DFT results

## In4P2NSb (space group R3m), biaxial ε∥ = +1%, (0001) plane
PET-OMat-S (machine-learned potential) results
mean atomic volume: 26.2 Å3/atom

## Pb2ZrTiO6 (lead zirconate titanate 50/50) (space group Amm2), -1% [100] uniaxial strain
SevenNet-l3i5 (machine-learned potential) results
remark: doubtful: it relaxed to a cell whose proportions differ from the given one's by over 8%
mean atomic volume: 14.6 Å3/atom

## Ta2Ga (space group P63/mmc)
GGA-PBE results
mean atomic volume: 17.1 Å3/atom

## Sr2ZrNbO6 (space group P4/mmm), input structure in space group P4/mmm
GGA-PBE results
mean atomic volume: 14.0 Å3/atom

## TiSi2O6 (space group C2), -2% biaxial strain in the (001) plane
GGA-PBE results
mean atomic volume: 14.7 Å3/atom

## SiGe5P8 (space group Pm), under 4 GPa
GGA-PBE results
mean atomic volume: 21.6 Å3/atom

## TeMoO6 (space group P4/mbm), at 15 GPa
GGA-PBEsol results
mean atomic volume: 11.7 Å3/atom

## HfTa2NbN4 (space group P2/m)
r2SCAN+rVV10 results
mean atomic volume: 10.8 Å3/atom

## In2Al5As7 (space group I-4m2), biaxial ε∥ = +3%, (110) plane
GGA-PBEsol results
mean atomic volume: 25.0 Å3/atom

## MnPd (space group Pm-3m)
SevenNet-l3i5 (machine-learned potential) results
mean atomic volume: 15.3 Å3/atom
observed: volume 15.63 Å³/atom (diffraction)

## Cd3Hg2Te5 (space group R3m), biaxial ε∥ = -1%, (100) plane
Stillinger-Weber (force field) results
mean atomic volume: 33.5 Å3/atom

## L12 Ni3Fe
LAK results
mean atomic volume: 11.5 Å3/atom
observed: volume 11.14 Å³/atom (diffraction)

## CaMgS2 (space group P4/mmm)
GGA-PBEsol results
mean atomic volume: 20.1 Å3/atom

## Pb2Si3C3Sn2 (space group R3m), under 8 GPa
PET-OMat-S (machine-learned potential) results
mean atomic volume: 17.0 Å3/atom

## AgNbO3 (silver metaniobate) (space group R3c)
GGA-PBEsol results
mean atomic volume: 12.0 Å3/atom
observed: AgNbO3 (Pbcm): volume 12.15 Å³/atom (292 K, diffraction)

## In2GaAl2P5 (space group Cm), +1.5% biaxial strain in the (100) plane
GGA-PBEsol results
mean atomic volume: 22.6 Å3/atom

## Sr2ZrTiO6 (space group Pmm2)
GGA-PBE results
mean atomic volume: 13.7 Å3/atom

## Ge3Si (space group R-3m), biaxial ε∥ = +0.5%, (0001) plane
r²SCAN results
mean atomic volume: 22.3 Å3/atom

## CSiO4 (space group P-3m1)
RPBE results
mean atomic volume: 14.2 Å3/atom

## Ca3In (space group Fm-3m), biaxial ε∥ = -0.75%, (111) plane
GGA-PBEsol results
mean atomic volume: 30.8 Å3/atom

## HfZrTiSe6 (space group P3m1)
MACE-MPA-0 (machine-learned potential) results
mean atomic volume: 21.4 Å3/atom

## MgZnO2 (space group P-4m2), +0.5% biaxial strain in the (001) plane
PET-MAD-S 1.6 (machine-learned potential) results
mean atomic volume: 11.8 Å3/atom

## Ga3AlN4 (space group Cm)
DFT-LDA results
mean atomic volume: 11.0 Å3/atom

## InAl5P6 (space group P31m)
GGA-PBE results
mean atomic volume: 21.7 Å3/atom